Simulation summary

Within GW (G0W0 from r²SCAN), HgGaCl₄ in P-1, #2 (+1.2% uniaxial deformation along [100]) is found to have a theoretical minimum direct band gap of 5.375 eV.
Mn₅Fe in Cm, #8 was studied in DFT (PBEsol) (remark: without LO-TO splitting), where its highest-frequency Γ mode without LO–TO splitting equals 313 cm-1.
Within HISS+SOC, TaMoW₂Co₈ in P3m1, #156 is found to have a theoretical E_gap of 0.00 eV.
RhSi in C2/m, #12 was studied in TPSS (remark: doubtful: it includes the strain energy of another functional's geometry), where its enthalpy of formation equals -0.78 eV per atom. In the lab, RhSi (P213) shows a formation enthalpy of -122.17 kJ/mol.
Within HSE06+D3, ZrS₂I₂ in P-1, #2 (+1% equibiaxial strain in (001)) is found to have a volume per atom of 32.2 Å³/atom.
β-MnB (AFM ↑↑↓↓) was studied in SOGGA, where its maximum atom-resolved spin moment equals 1.456 μB.
Within PET-OMat-S (machine-learned potential), Hf₃FeIr₂ in P4/mmm, #123 (-1.2% equibiaxial strain in (001)) is found to have a volume per atom of 16.9 Å³/atom.
CsAlSe2O8 in P-3m1 (at 8 GPa) was studied in GLLB-SC, where its electron effective mass equals 0.58 m0.
Within MACE-MPA-0 (machine-learned potential), Ir2CoAl4 in P4/mmm is found to have a volume per atom of 14.6 Å³/atom.
Ba₃In₂O₆ in I4/mmm, #139 (-0.75% uniaxial deformation along [100]) was studied in hybrid DFT (HSE06), where its theoretical E_gap equals 2.11 eV. Experiment gives unstrained Ba3In2O6 (tetragonal, I4/mmm) a band gap of 2.8 eV (powder).
Within DFT-LDA, CaMgAg₃AuIn₂ in R3m, #160 (ordered R3m structure with 50% unlike-atom pairs) (remark: doubtful: it includes the strain energy of another functional's geometry) is found to have an E − E(Cm ordering) of -6.370 meV/atom.
Within DFT (PBEsol), CoNi3 in I4/mmm is found to have an elastic stiffness coefficient c33 of 331.2 GPa, an elastic stiffness coefficient c44 of 163.3 GPa, an isotropic Poisson ratio (VRH) of 0.284, a longitudinal wave speed cL in a polycrystal of 6.453 km/s, a transverse wave speed cT in a polycrystalline solid of 3.543 km/s and a Debye temperature from elastic constants of 538.9 K.
Within SCAN, SrRhNiBiSb in P4/nmm, #129 (remark: doubtful: it includes the strain energy of another functional's geometry) is found to have an enthalpy of formation of -0.59 eV per atom.
SrPbZn2O2S2 in P3m1 (-1.2% uniaxial strain along [11-20]) was studied in r²SCAN+rVV10, where its theoretical minimum direct band gap equals 2.725 eV.
Pb4Ge3Sn in Cmm2 (+3% biaxial strain in the (100) plane) was studied in DFT (r2SCAN), where its volume per atom equals 34.2 Å³/atom.
Pt₂Si in P6₃/mmc, #194 was studied in SevenNet-l3i5 (machine-learned potential), where its volume per atom equals 15.2 Å³/atom. Experiment gives Pt2Si (I4/mmm) a volume of 15.49 Å³/atom (diffraction).